Computed values

Q: What does HSE give for trigonal MoTa2V3C3 (P3m1)?
A: The density of states within about 0.2 eV of the Fermi level is 0.335 states/eV per atom.

Task: estimate the DFT-LDA result for tetragonal ZnTiGa2 (P4/mmm) (in the unit cell of MgTiGa2) (remark: without LO-TO splitting).
Answer: top optical phonon 248 cm⁻¹

Task: estimate the r²SCAN result for tetragonal LiTaN2 (I-42d).
Answer: density 6.830 g/cm³, mean distance to the nearest neighbour 1.996 Å, lattice constant a 4.793 Å, lattice constant c 9.138 Å and mean distance from the Li site to its 4 nearest neighbours 2.155 Å

Q: What does r²SCAN give for Sc2InGaO6 (P-3m1) (-3% uniaxial strain along [0001], other dimensions held)?
A: The energy relative to the unstrained cell is 10.29 meV/atom and the uniaxial stress, positive in tension is -8.738 GPa.

Task: estimate the r²SCAN+rVV10 result for SrIn2I4 (C2/m) (-2.4% biaxial strain in the (010) plane).
Answer: lattice constant a 14.88 Å, lattice constant b 4.838 Å, lattice constant c 10.11 Å, density 4.815 g/cm³, mean distance to the nearest neighbour 3.204 Å and shortest distance from I to its first shell of neighbours 3.200 Å

Q: What does GGA-PBEsol give for K2MgH3F (Immm) (at 6 GPa)?
A: The lowest optical phonon at the zone centre (negative if imaginary) is 126.4 cm⁻¹, the mean electronic relative permittivity is 2.953 and the long-wavelength refractive index (mean over directions) is 1.718.

Task: estimate the AM05 result for orthorhombic Nb (Fddd).
Answer: volume 18.0 Å³ per atom
Measurements on Nb (Im-3m) find a volume of 17.98 Å³/atom (diffraction).

Q: What does r²SCAN-L give for cubic TiRuRhIn (F-43m)?
A: The volume is 15.6 Å³ per atom.

Task: estimate the HSE result for rhombohedral Co2PdSn4 (R-3m) ((0001) plane strained biaxially by +2.25%).
Answer: density of states within about 0.2 eV of the Fermi level 0.443 states/eV per atom, energy relative to the unstrained cell 11.25 meV/atom and mean in-plane stress, positive in tension 4.063 GPa

Task: estimate the HSE result for monoclinic Zr2CoNi (P21/m) (at 4 gigapascals).
Answer: calculated band gap 0.00 eV

Task: estimate the HISS result for monoclinic CuAuAg4 (C2/m).
Answer: density of states within about 0.2 eV of the Fermi level 0.214 states/eV per atom

Task: estimate the HSE result for monoclinic PbGeSTe (Cm).
Answer: calculated smallest direct gap 0.985 eV and hole mass (harmonic mean over directions) 0.294 m_e

Task: estimate the GGA-PBEsol result for RuAs4 (P-1).
Answer: hole mass (harmonic mean over directions) 0.398 m_e, shear modulus (Hill average) 73.87 GPa, Young's modulus (Hill average) 184.3 GPa, highest zone-centre vibration of the computed cell 296.9 cm⁻¹, Poisson's ratio (Hill average) 0.247 and longitudinal speed of sound in a polycrystal 5.562 km/s

Q: What does GGA-PBEsol give for YAgO (P4/nmm) (on the lattice of LaAgO) (remark: without LO-TO splitting)?
A: The top optical phonon is 467 cm⁻¹.

Task: estimate the PET-OMat-S (machine-learned potential) result for hexagonal Ti6HfAl (P-6m2) ((0001) plane strained biaxially by -0.5%).
Answer: lowest optical phonon at the zone centre (negative if imaginary) 50.52 cm⁻¹

Q: What does PET-MAD-S 1.6 (machine-learned potential) give for orthorhombic ordered In0.5Al0.5As0.5Sb0.5 (Pmm2) ((100) plane strained biaxially by -3.6%)?
A: The energy relative to the unstrained cell is 25.38 meV/atom and the mean in-plane stress, positive in tension is -4.034 GPa.